* ceria (ceric oxide): PET-OMat-S (machine-learned potential) volume 13.6 Å^3/atom [expt.: volume = 13.20 Å³/atom (diffraction)]
* trigonal MgCd5S2Te4 (space group P3m1), P = 3 GPa: r2SCAN meta-GGA volume 29.6 Å^3/atom
* rhombohedral In3O2 (space group R-3m): r2SCAN+D3(BJ) volume 18.1 Å^3/atom
* trigonal Y2Zn6Mg (space group P-3m1): r2SCAN meta-GGA volume 18.7 Å^3/atom
* cubic CaAu5 (space group F-43m): DFT (PBEsol) volume 19.2 Å^3/atom
* rhombohedral CsVCl6 (space group R-3): DFT (PBEsol) volume 26.7 Å^3/atom
* tetragonal Cu4ZrS4 (space group I-42m): r2SCAN+SOC volume 18.3 Å^3/atom
* Sn4PbGeSi2 (space group Cm): DFT (PBEsol) volume 29.6 Å^3/atom
* K2RuO2Cl4 (space group I4/mmm): DFT-LDA volume 20.6 Å^3/atom
* monoclinic Na2CaHfTe4 (space group P2/m), P = 8 GPa: DFT (PBEsol) volume 24.9 Å^3/atom
* tetragonal LaAuZnGa2 (space group I-4m2): r2SCAN meta-GGA volume 20.2 Å^3/atom
* NaH2SI (space group Pmma): mBEEF volume 24.9 Å^3/atom
* tetragonal NbMoSi4 (space group P4/mmm): SCAN+rVV10 volume 13.9 Å^3/atom
* cubic indium orthotantalate (space group F-43m): r2SCAN meta-GGA volume 29.4 Å^3/atom [expt.: InTaO4 (P2/c): volume = 11.98 Å³/atom (diffraction)]
* tetragonal Ru2CoPtNi2Al6 (space group I4mm): SevenNet-0 (machine-learned potential) volume 13.0 Å^3/atom
* tetragonal BeZnSe2 (space group P-4m2): r2SCAN meta-GGA volume 19.9 Å^3/atom
* rhombohedral ordered Zn0.4Cd0.6S0.6Se0.4 (space group R3m): DFT (PBEsol) volume 23.7 Å^3/atom
* tetragonal K2BiOF5 (space group I4mm): DFT (PBEsol) volume 18.9 Å^3/atom
* InGa4Sb2P3 (space group Cm): PET-MAD-S 1.6+D3(BJ) (machine-learned potential) volume 24.1 Å^3/atom
* monoclinic ScTe2 (space group C2/m): HSE03 volume 27.1 Å^3/atom
* trigonal SrBeSbH (space group P3m1), under uniaxial strain of -1.5% in the [0001] direction: SOGGA11 volume 20.1 Å^3/atom
* AlSb (space group P42/mnm), -1.5% uniaxial strain along [110]: PET-MAD-S 1.6+D3(BJ) (machine-learned potential) volume 30.3 Å^3/atom [expt.: unstrained AlSb (F-43m): volume = 28.86 Å³/atom (diffraction)]
* tetragonal ordered Hf1.5Ti0.5Pd (space group P4mm), -0.8% (001) biaxial strain: HSE06 hybrid DFT volume 18.6 Å^3/atom
* monoclinic GaAlS2Se (space group Cm), under uniaxial strain of -1.2% in the [010] direction: DFT (PBEsol) volume 22.2 Å^3/atom